First-principles data

orthorhombic Ag2CrO4 was studied in HSE06+D3 (remark: D3 may have made this false), where its calculated lowest direct bandgap equals 2.84 eV.
scheelite-type HfGeO4 was studied in HSE06+D3, where its shear modulus (isotropic average) equals 110 GPa, its polycrystalline Young's modulus E equals 287 GPa, its isotropic transverse contraction ratio equals 0.308, its second-order elastic constant C11 equals 460 GPa, its second-order elastic constant C12 equals 188 GPa and its second-order elastic constant C13 equals 149 GPa.
YB4 (space group P4/mbm) was studied in r²SCAN+D4, where its mean atomic volume equals 10.0 Å³ per atom. When it is measured, the volume is 10.16 Å³/atom (diffraction).
CrB-type YSi (space group Cmcm) was studied in BLYP, where its unit cell dimension a equals 4.340 Å, its cell length b equals 10.681 Å and its unit-cell edge length c equals 3.897 Å. Experimentally, YSi (Cmcm) has a = 4.25, c = 3.83 Å (on the paper's own axes).